Computed values

Compound, Space group, System, Method, Remark, Result, expt.
TiCoIrAg, #93, -, r2SCAN meta-GGA, doubtful, calculated VBM–CBM gap 0.00 eV, -
Au3Ag4Ni2In3, #156, -, r2SCAN meta-GGA, -, density of states N(E) averaged over approximately E_F ± 0.4 eV 0.470 states/eV per atom, -
UCo2Ge2, I4/mmm, +2.4% biaxial strain in the (001) plane, HSE06 hybrid DFT, doubtful, volume per atom 17.5 A^3/atom, unstrained UCo2Ge2 (I4/mmm): volume = 15.81 Å³/atom (diffraction)
Ni5SnSb, #123, -, r2SCAN meta-GGA, -, volume per atom 13.9 A^3/atom, -
ScFeO3, #167, -, r2SCAN meta-GGA, -, lattice parameter along the a axis 5.346 Å; c 12.98 Å; mass density 4.614 g/cc; mean nearest-neighbour distance 2.000 Å, -
BiSbSe2Te, #156, -, DFT-LDA, -, calculated VBM–CBM gap 0.46 eV, "BiSbSe2Te (phase not stated): band gap = 0.3 eV (single crystal, approximate, bulk gap of topological insulator)"
YAB (YAl3B4O12), #155, at 4 GPa, HSE12s, -, calculated smallest direct gap 7.901 eV, YAl3B4O12 (R32) at ambient pressure: optical gap = 7.5 eV (ultraviolet transmission cutoff)
TiTa2, #194, -, rMS-RPBEl, -, calculated VBM–CBM gap 0.00 eV, -
Ca2LaLuCu2Se6, #6, -, DFT (PBEsol), -, volume per atom 23.8 A^3/atom, -
AuNi2InSb, #156, -, HSE06 hybrid DFT, -, density of states N(E) averaged over approximately E_F ± 0.2 eV 0.290 states/eV per atom, -
LuLi4, #87, -, DFT (PBEsol), -, density of states N(E) averaged over approximately E_F ± 0.2 eV 0.631 states/eV per atom; G_H 10.27 GPa; Hill Young's modulus E_H 26.41 GPa; elastic modulus C11 36.01 GPa; elastic modulus C12 8.22 GPa; elastic modulus C13 15.38 GPa, -
Y2Zn2Cd, P4/mbm, -, HSEsol, -, calculated VBM–CBM gap 0.00 eV, -
PtTe, #194, -, RPA@r2SCAN, -, formation energy per atom -0.14 eV atom⁻¹, -
InAl3P4, Amm2, +1% biaxial strain in the (100) plane, MACE-MPA-0 (machine-learned potential), -, volume per atom 22.4 A^3/atom, -
C8H14O6Te2, P-1, -, DFT-LDA, doubtful: it includes the strain energy of another functional's geometry, formation energy per atom -0.54 eV atom⁻¹, -
ordered Hf2.5Zr0.5C, #5, -, optB88-vdW, -, density of states N(E) averaged over approximately E_F ± 0.2 eV 0.766 states/eV per atom, -
CsRb2Ag3BiSb, #160, -, HSE06 hybrid DFT, -, calculated smallest direct gap 1.827 eV, -
PbSnSeTe, Pmm2, +2.4% biaxial strain in the (001) plane, PET-MAD-S 1.6 (machine-learned potential), -, elastic strain energy 8.051 meV atom⁻¹; avg. in-plane stress (+ = tension) 1.667 GPa, -
ZrW2C3, #71, -, DFT (PBEsol), -, volume per atom 10.9 A^3/atom, -
Cu10AlCo, P-62m, -, MACE-MPA-0 (machine-learned potential), -, bulk modulus B_0 134 GPa, -
BaHSeI, P63mc, on the lattice of BaHSI, HSE06 hybrid DFT, doubtful, hole effective mass (harmonic mean over directions) 1.826 m_0, -
In2Si2O7, #12, "-4.5% biaxial strain in the (010) plane, other dimensions held", HSE06 hybrid DFT, -, mean nearest-neighbour distance 1.679 Å; shortest Si–X distance (X in the first shell) 1.581 Å; d_max from Si to its first coordination shell 1.607 Å, -
BiPO4, #88, -, HSE06+BSE, -, BSE refractive index at 589 nm 2.199, -
Ti2FeN, #166, -, HSE06 hybrid DFT, -, density of states N(E) averaged over approximately E_F ± 0.2 eV 0.422 states/eV per atom; electron spin polarization in an energy window around E_F 29.73 %; largest local magnetic moment (spin contribution) 2.758 μ_B, -